PdSe (P42/mbc): calculated and measured properties

Lattice constant c: experiment: 6.998 Å; 6.998 Å (153 K, diffraction) | calculated: PBE0 7.069 Å; GGA-PBEsol 7 Å; r2SCAN meta-GGA 7.057 Å; vdW-DF3-opt2 7.053 Å; revPBE 7.169 Å; HSEsol 6.987 Å; r²SCAN+D4 7.024 Å; AM05 7.007 Å; GGA-PBE 7.114 Å; HSE06+D3 6.944 Å; HSE06 hybrid DFT 7.069 Å; DFT-LDA 6.934 Å; vdW-DF2 7.351 Å; revPBE+D3 6.951 Å
Lattice constant a: experiment: 11.565 Å; 11.565 Å (153 K, diffraction) | calculated: r²SCAN+D4 11.66 Å; PBE0 11.63 Å; vdW-DF-cx 11.63 Å; HSE06 hybrid DFT 11.63 Å; rVV10 11.9 Å; r²SCAN+rVV10 11.64 Å; vdW-DF2 12.21 Å; r2SCAN meta-GGA 11.69 Å; GGA-PBE 11.77 Å; revPBE 11.85 Å; DFT-LDA 11.47 Å; revPBE+D3 11.59 Å; AM05 11.57 Å; GGA-PBEsol 11.57 Å
Volume: experiment: 19.50 Å³/atom (153 K, diffraction) | calculated: HSE06+D3 19.07 Å³/atom; GGA-PBE 20.52 Å³/atom; HSE06 hybrid DFT 19.92 Å³/atom; LAK 21.44 Å³/atom; HSEsol 19.3 Å³/atom; B3LYP 21.14 Å³/atom; PBE0 19.92 Å³/atom; revPBE+D3 19.44 Å³/atom; GGA-PBEsol 19.52 Å³/atom; DFT-LDA 19.02 Å³/atom; BEEF-vdW 21.14 Å³/atom; r2SCAN meta-GGA 20.08 Å³/atom; RPBE 21.15 Å³/atom; optB88-vdW 20.58 Å³/atom